Computed values

| Crystal | Space group | Case | lab value | Functional | Remark | Highest optical phonon frequency at Γ [cm^-1] |
|---|---|---|---|---|---|---|
| SrLiSeF | P4/nmm, no. 129 | - | - | PBEsol | without LO-TO splitting | 426 |
| In6Al2O | Fm-3m | - | - | r²SCAN | without LO-TO splitting | 201 |
| hafnium titanate | P-421m, no. 113 | - | - | PBEsol | without LO-TO splitting | 801 |
| MgZn3Po4 | P-43m | - | - | PET-MAD-S 1.6+D3(BJ) (machine-learned potential) | without LO-TO splitting | 250 |
| HfZrB2 (hafnium zirconium boride) | P4/mmm, no. 123 | - | - | r²SCAN | without LO-TO splitting | 549 |
| K2SrO2 (potassium strontium oxide) | P-3m1, no. 164 | - | - | MACE-MPA-0 (machine-learned potential) | without LO-TO splitting | 341 |
| Sc2Pt6B | Fm-3m | - | - | HSE06 | without LO-TO splitting | 592 |
| perovskite KUO3 | - | - | - | LDA+U | doubtful; without LO-TO splitting | 523 |
| Ti2MoAl3 intermetallic | Cmmm, no. 65 | - | - | PET-OMat-S (machine-learned potential) | without LO-TO splitting | 329 |
| NbNi2Zn3 intermetallic | P4/mmm, no. 123 | - | - | PBEsol | without LO-TO splitting | 256 |
| Zr2HfTaC2N2 | C2/m | - | - | SevenNet-0 (machine-learned potential) | without LO-TO splitting | 600 |
| FeNi2Sb (iron nickel antimonide) | Fm-3m, no. 225 | - | - | PBEsol | not the ground state; without LO-TO splitting | 200 |
| Pb2LaTaO6 (lead lanthanum tantalum oxide) | R-3, no. 148 | - | - | SOGGA | without LO-TO splitting | 757 |
| ZrPd8 intermetallic | I4/mmm, no. 139 | - | - | PBEsol | without LO-TO splitting | 203 |
| C4H12Cl2CoN20 | P4nc, no. 104 | at 16 GPa | - | PBEsol | without LO-TO splitting | 3455 |
| Sc3Cu2Ag3 | P-62m | - | - | PBEsol | without LO-TO splitting | 230 |
| CH7F5N6O2S | P-1, no. 2 | - | - | r2SCAN+D3(BJ) | without LO-TO splitting | 3675 |
| NiAuAg4 intermetallic | P4/mmm, no. 123 | - | - | PET-OMat-S (machine-learned potential) | without LO-TO splitting | 213 |
| BaB2HfO6 | R-3 | - | - | PBEsol | without LO-TO splitting | 1247 |
| BaNbSb2 | R-3m | - | - | PET-OMAD-S (machine-learned potential) | without LO-TO splitting | 191 |
| wurtzite indium nitride | - | +2.25% (0001) biaxial strain | InN (F-43m): highest zone-centre phonon = 457 cm⁻¹ (film, Raman scattering) | WC | without LO-TO splitting | 541 |
| distrontium iridium tetroxide | P2/m, no. 10 | - | Sr2IrO4 (layered perovskite (Ruddlesden-Popper n=1), I41/acd): highest zone-centre phonon = 693 cm⁻¹ (single crystal, 50 K, Raman scattering) | SevenNet-0 (machine-learned potential) | without LO-TO splitting | 511 |
| Y3PdIn5 intermetallic | P-62m, no. 189 | - | - | r²SCAN | without LO-TO splitting | 168 |
| CoPtNi2Ag4 intermetallic | I4mm, no. 107 | - | - | EAM (force field) | without LO-TO splitting | 223 |